{"formula": "trigonal GaAl₂As₂P", "sg": "P3m1", "xc": "r²SCAN", "θD from elastic constants [K]": 418.1}
{"formula": "wurtzite GaN", "sg": "P63mc", "xc": "GGA-PBE", "θD from elastic constants [K]": 608.6, "expt.": "Debye temperature = 600 K (wurtzite)"}
{"formula": "trigonal GaAlAsSb", "sg": "P3m1", "xc": "r²SCAN", "θD from elastic constants [K]": 321.4}
{"formula": "wurtzite CdSe", "sg": "P63mc", "xc": "GGA-PBE", "θD from elastic constants [K]": 180.4, "expt.": "Debye temperature = 180 K"}
{"formula": "trigonal Zn₃STe₂", "sg": "P3m1", "xc": "GGA-PBEsol", "θD from elastic constants [K]": 248.5}
{"formula": "orthorhombic In₃PAs₂", "sg": "Cmc2₁", "xc": "GFN1-xTB (tight binding)", "θD from elastic constants [K]": 204.3}
{"formula": "tetragonal lead(II) titanate", "sg": "P4mm", "xc": "rev-vdW-DF2", "θD from elastic constants [K]": 348.6, "expt.": "Debye temperature = 337 K (polycrystal, calorimetric, specific heat)"}
{"formula": "monoclinic Sn₂SiGe₃N₈", "sg": "Cm", "xc": "PET-OMAD-S (machine-learned potential)", "θD from elastic constants [K]": 691.4}
{"formula": "C11b Zr₂Pd", "xc": "GGA-PBEsol", "θD from elastic constants [K]": 312.4}
{"formula": "FeSe", "sg": "P63mc", "xc": "PET-OMat-S (machine-learned potential)", "remark": "not the ground state", "θD from elastic constants [K]": 101.7, "expt.": "FeSe (P4/nmm): Debye temperature = 200 K (roughly, from the speeds of sound, on a single crystal)"}
{"formula": "monoclinic ordered GaP₀.₇₅As₀.₂₅", "sg": "Pm", "xc": "PET-MAD-S 1.6+D3(BJ) (machine-learned potential)", "θD from elastic constants [K]": 393.4}
{"formula": "orthorhombic In₄PNSb₂", "sg": "Pmm2", "xc": "PET-OMat-S (machine-learned potential)", "θD from elastic constants [K]": 206.0}
{"formula": "orthorhombic ordered CdSe₀.₂₅Te₀.₇₅", "sg": "Pmm2", "xc": "GGA-PBEsol", "θD from elastic constants [K]": 165.7}
{"formula": "orthorhombic In₂AlSbAs₂", "sg": "Imm2", "xc": "GGA-PBEsol", "θD from elastic constants [K]": 252.2}
{"formula": "cubic LuHgSn", "sg": "F4̄3m", "xc": "GGA-PBEsol", "θD from elastic constants [K]": 51.84}
{"formula": "hexagonal SnTe (stannous telluride)", "sg": "P6₃/mmc", "case": "starting from the NiAs-type structure", "xc": "PET-OMAD-S (machine-learned potential)", "θD from elastic constants [K]": 144.2, "expt.": "SnTe (rock salt, Fm-3m): Debye temperature = 150 K (300 K)"}
{"formula": "CuPt-ordered In₀.₅Ga₀.₅Sb", "xc": "GGA-PBE", "remark": "doubtful", "θD from elastic constants [K]": 209.4}
{"formula": "InScO3", "sg": "R-3c", "xc": "GGA-PBEsol", "θD from elastic constants [K]": 458.9}
{"formula": "rhombohedral Sn₂BiTaO₆", "sg": "R3̄", "xc": "GGA-PBE", "θD from elastic constants [K]": 285.5}
{"formula": "trigonal ordered In₀.₅Ga₀.₅P", "sg": "P3m1", "xc": "DFT-LDA", "θD from elastic constants [K]": 354.4}
{"formula": "phenacite-type trigermanium tetranitride", "xc": "GGA-PBEsol", "θD from elastic constants [K]": 561.3}
{"formula": "In2Ga3As5", "sg": "C2", "xc": "PET-MAD-S 1.6+D3(BJ) (machine-learned potential)", "θD from elastic constants [K]": 285.5}
{"formula": "tetragonal CdSnSSe", "sg": "P4/mmm", "xc": "GGA-PBE", "θD from elastic constants [K]": 244.9}
{"formula": "rhombohedral ordered Sc₀.₈In₀.₂N", "sg": "R3̄m", "xc": "GGA-PBEsol", "θD from elastic constants [K]": 750.7}